Simulation summary

formula  case  functional  theoretical E$_{gap}$ [eV]  experiment
cubic perovskite lead hafnate  pressurized to 16 GPa  DFT-PBE  2.5  PbHfO3 (perovskite, Pbam) at ambient pressure: band gap = 3.4 eV (optical measurement)